Simulation summary

InBP₂ (P3m1) by MACE-MPA-0 (machine-learned potential) -> bulk modulus B0 70 GPa
WMoN2I2 (P-6m2), at 5 GPa by GGA-PBE -> electronic DOS in a window of about ±0.2 eV centered on the Fermi energy 0.382 states/eV per atom
Pb6S5Se (P-3m1) by MACE-MPA-0 (machine-learned potential) -> ΔEf -0.55 eV atom⁻¹
CaLa₂TiO₆ (R3̄) by GGA-PBE -> computed E_gap 3.17 eV
ordered Mg₀.₂Zn₀.₈O (Imm2) by r²SCAN -> maximum first-shell bond length around oxygen 1.980 Å
YAuCu4 (F-43m), +1.5% biaxial strain in the (001) plane by GGA-PBE -> cell volume per atom 15.4 Å³ per atom
Si₃GeAs₄SeO (P1) by DFT-LDA (remark: doubtful: it includes the strain energy of another functional's geometry) -> ΔEf -0.34 eV atom⁻¹
K2PtC2 (P-3m1) by PW91 -> effective mass of electrons 0.27 m₀
W3MoS3Se5 (P3m1), -3.6% biaxial strain in the (0001) plane, other dimensions held by GFN1-xTB (tight binding) -> computed Eg (direct) 0.909 eV
RbBF₄ (Cmcm) by SevenNet-0+D3(BJ) (machine-learned potential) -> arithmetic mean of the Voigt and Reuss shear moduli 4.17 GPa, Young's modulus E in the Hill approximation 11.48 GPa, ν_VRH 0.376, longitudinal sound velocity vl (polycrystalline) 2.818 km s⁻¹, vt (polycrystal) 1.256 km s⁻¹, ΘD (elastic) 160.9 K
3R-WS₂ (R3m) by GW (G₀W₀@PBE) -> computed E_gap 1.30 eV; vs experiment: optical gap = 2.07 eV (3R)
rutile HfO₂, at 9 GPa by GGA-PBEsol -> computed Eg (direct) 4.107 eV; vs experiment: HfO2 (monoclinic, P21/c) at ambient pressure: smallest direct gap = 5.61 eV (powder, 300 K, diffuse reflectance)
YSc₂InN₄ (P4mm), -0.75% biaxial strain in the (001) plane by r²SCAN -> lowest Γ-point phonon frequency excluding acoustic modes (imaginary reported as negative) 113.8 cm^-1
Fe₇Co₄Ni₃ (P4/mmm), -2% uniaxial strain along [001] by GGA-PBE -> cell volume per atom 11.5 Å³ per atom
AuAg₂CuIn (R3m) by r²SCAN -> unit-cell edge length a 3.006 Å, lattice constant c 33.52 Å, density 11.23 g cm⁻³, mean nearest-neighbour distance 2.772 Å, distance from indium to the closest atom in its first coordination shell 2.749 Å, maximum first-shell bond length around indium 3.006 Å
In (R-3m) by GGA-PBE (remark: doubtful) -> electronic DOS in a window of about ±0.4 eV centered on the Fermi energy 0.468 states/eV per atom, ρλ along the c-axis 7.270 10⁻¹⁶ Ω m²